Calculated properties

AsIn$_{2}$P$_{5}$Sb$_{2}$ in No. 119 / OFR2 / average DOS within approximately ±0.2 eV of the Fermi level: 0.349 states/eV per atom
CoRu$_{7}$W$_{2}$ in No. 156, +6.75% [1$\bar{1}$00]/[0001] shear strain / DFT (PBEsol) / average DOS within approximately ±0.2 eV of the Fermi level: 0.915 states/eV per atom / spin polarization around the Fermi energy: -3.01 % / maximum local spin moment: 0.538 μ_B / E$_{strain}$: 29.05 meV per atom / shear stress component: 9.769 GPa
2H-S$_{2}$Ta, +2.4% uniaxial strain parallel to [1$\bar{1}$00] / optB88-vdW / average DOS within approximately ±0.2 eV of the Fermi level: 0.832 states/eV per atom / E$_{strain}$: 6.250 meV per atom / uniaxial stress (+ tensile, − compressive): 4.129 GPa
LaSn in No. 63, +1.5% [100]/[010] shear strain / r2SCAN meta-GGA / average DOS within approximately ±0.2 eV of the Fermi level: 0.744 states/eV per atom / ⟨v$_{F}$⟩: 3.529 10⁵ m/s / E$_{strain}$: 0.644 meV per atom / shear stress component: 0.427 GPa
LaZn2SbAs in P4/nmm / TASK / average DOS within approximately ±0.2 eV of the Fermi level: 0.299 states/eV per atom
Ga2STe2 in R-3m / DFT-LDA / average DOS within approximately ±0.2 eV of the Fermi level: 0.397 states/eV per atom
Ba$_{2}$O$_{6}$YZr in No. 12, under biaxial strain of +0.75% in the (010) plane / SCAN / average DOS within approximately ±0.2 eV of the Fermi level: 1.014 states/eV per atom
IrPt$_{5}$ in No. 12 / r2SCAN+SOC / average DOS within approximately ±0.2 eV of the Fermi level: 1.411 states/eV per atom
NbS2 in R-3m, +2.4% biaxial strain in the (0001) plane, other dimensions held / GFN1-xTB (tight binding) / average DOS within approximately ±0.2 eV of the Fermi level: 1.198 states/eV per atom / ⟨v$_{F}$⟩: 1.666 10⁵ m/s / E$_{strain}$: 6.226 meV per atom / mean in-plane stress σ$_{∥}$ (positive = tensile): 2.068 GPa
PtS$_{6}$TiZr in No. 156, under an applied pressure of 1 GPa / rev-vdW-DF2 / average DOS within approximately ±0.2 eV of the Fermi level: 0.144 states/eV per atom
BaIn$_{6}$Pb$_{2}$ in No. 123 / r2SCAN meta-GGA / average DOS within approximately ±0.2 eV of the Fermi level: 0.544 states/eV per atom
L10 FePt in P4/mmm, at 2 GPa / OFR2 / average DOS within approximately ±0.2 eV of the Fermi level: 0.599 states/eV per atom / ⟨v$_{F}$⟩: 5.381 10⁵ m/s / spin polarization around the Fermi energy: -38.34 % / maximum local spin moment: 2.946 μ_B; vs measured: FePt (P4/mmm): ordered moment 2.8 μB (for Fe, by neutron diffraction, on a bulk sample)
Nb$_{4}$TaW$_{5}$ in No. 123 / optB88-vdW / average DOS within approximately ±0.2 eV of the Fermi level: 0.629 states/eV per atom
GdNSc$_{2}$Zn in No. 123, under an applied pressure of 7.5 GPa / LDA+U / average DOS within approximately ±0.2 eV of the Fermi level: 0.732 states/eV per atom / spin polarization around the Fermi energy: -17.95 % / maximum local spin moment: 6.956 μ_B
Nb$_{3}$Si$_{2}$ in No. 127, (100) plane strained biaxially by +1.6%, remaining dimensions unchanged / LAK / average DOS within approximately ±0.2 eV of the Fermi level: 0.611 states/eV per atom
NV$_{4}$ in No. 221, in the Mn$_{4}$N lattice / HSE06 hybrid DFT / average DOS within approximately ±0.2 eV of the Fermi level: 0.619 states/eV per atom
Ge$_{2}$Pt$_{2}$Y in No. 129 / HSE06 hybrid DFT / average DOS within approximately ±0.2 eV of the Fermi level: 0.392 states/eV per atom
NiOsPtRh in No. 47, under biaxial strain of +3.6% in the (010) plane / AM05 / average DOS within approximately ±0.2 eV of the Fermi level: 1.655 states/eV per atom / ⟨v$_{F}$⟩: 2.674 10⁵ m/s
PbPd$_{7}$ in No. 225, under an applied pressure of 6 GPa / DFT-LDA / average DOS within approximately ±0.2 eV of the Fermi level: 1.260 states/eV per atom
Ta$_{7}$Ti in No. 123, +2% uniaxial deformation along [001], cell otherwise fixed / r2SCAN meta-GGA / average DOS within approximately ±0.2 eV of the Fermi level: 1.488 states/eV per atom / E$_{strain}$: 5.342 meV per atom / uniaxial stress (+ tensile, − compressive): 4.620 GPa
MnPd$_{5}$Si in No. 123 / MS1 / average DOS within approximately ±0.2 eV of the Fermi level: 0.419 states/eV per atom / spin polarization around the Fermi energy: 9.43 % / maximum local spin moment: 4.066 μ_B
Co8Pt in I4/mmm, -0.5% uniaxial strain along [110] / DFT (PBEsol) / average DOS within approximately ±0.2 eV of the Fermi level: 1.079 states/eV per atom / spin polarization around the Fermi energy: -66.00 % / maximum local spin moment: 1.659 μ_B / E$_{strain}$: 0.166 meV per atom / uniaxial stress (+ tensile, − compressive): -0.939 GPa
MnNi$_{2}$Sc$_{2}$ in No. 71 / BEEF-vdW (remark: not the ground state) / average DOS within approximately ±0.2 eV of the Fermi level: 0.935 states/eV per atom / spin polarization around the Fermi energy: -14.64 % / maximum local spin moment: 3.324 μ_B
W$_{2}$Zr$_{3}$ in No. 139, -1.6% uniaxial strain parallel to [001] / HSE06 hybrid DFT / average DOS within approximately ±0.2 eV of the Fermi level: 0.901 states/eV per atom / E$_{strain}$: 1.459 meV per atom / uniaxial stress (+ tensile, − compressive): -1.125 GPa
P3Se2S2 in C2/m / DFT (PBEsol) / average DOS within approximately ±0.2 eV of the Fermi level: 0.324 states/eV per atom
Al2Zr2Se3S3 in Pm, on the lattice of Sc2Zr2Se3S3 / DFT-LDA / average DOS within approximately ±0.2 eV of the Fermi level: 0.367 states/eV per atom
GePt$_{2}$Si$_{2}$ in No. 194 / HSE06 hybrid DFT / average DOS within approximately ±0.2 eV of the Fermi level: 0.240 states/eV per atom
Pt$_{4}$RhSc$_{5}$ in No. 123 / HSE06 hybrid DFT / average DOS within approximately ±0.2 eV of the Fermi level: 0.380 states/eV per atom
Au$_{5}$In$_{2}$Sn$_{2}$ in No. 164, under an applied pressure of 0.5 GPa / SG4 (remark: doubtful) / average DOS within approximately ±0.2 eV of the Fermi level: 0.316 states/eV per atom
HfN in No. 194, -0.75% uniaxial strain parallel to [0001] / HISS / average DOS within approximately ±0.2 eV of the Fermi level: 0.184 states/eV per atom / E$_{strain}$: 1.211 meV per atom / uniaxial stress (+ tensile, − compressive): -4.577 GPa
Hf$_{3}$In$_{3}$IrPd in No. 174 / DFT (PBEsol) / average DOS within approximately ±0.2 eV of the Fermi level: 0.403 states/eV per atom
CInYb$_{3}$ in No. 221 / DFT-LDA / average DOS within approximately ±0.2 eV of the Fermi level: 2.724 states/eV per atom